K5H4F (space group No. 166) by AM05 => electron band mass 0.53 m0
gallium niobate (space group No. 30) by TASK (remark: doubtful) => electron band mass 2.76 m0
CdIn4P4S (space group No. 160) by r2SCAN => electron band mass 0.08 m0
Pb7SnS8 (space group No. 225) by HSE06 => electron band mass 0.15 m0
Na4H2O2BrCl (space group No. 6) by r2SCAN => electron band mass 0.41 m0
InAl2NP2 (space group No. 156) by rSCAN => electron band mass 0.13 m0
Al2S2ClBr (space group No. 8) by TASK (remark: doubtful) => electron band mass 0.56 m0
BeAg2SnTeSe3 (space group No. 1) by r2SCAN => electron band mass 0.12 m0
K2MgCl2I2 (space group No. 139) by LDA => electron band mass 0.37 m0
MgMn3SeTe3 (space group No. 5) by HISS => electron band mass 0.36 m0
In2GaAl2Sb5 (space group Imm2) by mTASK => electron band mass 0.09 m0
Cs2PbSe2O8 (space group No. 166) by mBJ (remark: doubtful) => electron band mass 0.73 m0
In2Si2S3O3 (space group No. 1) by optB88-vdW => electron band mass 0.54 m0
Mg4Cd3O7 (space group I4/mmm) by r2SCAN => electron band mass 0.36 m0
CuAu-ordered CuInS2 (space group P-4m2) by r2SCAN+SOC (remark: doubtful: the gap is so narrow that the bands may be inverted) => electron band mass 0.08 m0; vs expt.: CuInS2 (I-42d): electron mass = 0.16 m_e
Ag5H4F (space group No. 166) by mTASK => electron band mass 0.14 m0
K2ScBiTe4 (space group No. 10) by r2SCAN (remark: doubtful) => electron band mass 0.81 m0
KLi2SbS4 (space group No. 121) by r2SCAN => electron band mass 0.71 m0
CsZnSb (space group No. 194) by HLE17 => electron band mass 0.05 m0
RbScTe2 (space group No. 166) by WC => electron band mass 0.64 m0
Pb3CdSTe3 (space group No. 160) by optB86b-vdW (remark: doubtful) => electron band mass 0.21 m0
MgGa2PbN4 (space group No. 25) by r2SCAN => electron band mass 0.09 m0
LaBiO2I2 (space group P4mm) by r2SCAN+D3(BJ) => electron band mass 0.26 m0
Hg2Zn3S3Se2 (space group No. 160) by r2SCAN => electron band mass 0.08 m0